zinc-blende BAs, +1.5% biaxial strain in the (001) plane | DFT-PBEsol | V/N 13.9 Å3/atom [observed: unstrained BAs (F-43m): volume = 13.63 Å³/atom (diffraction)]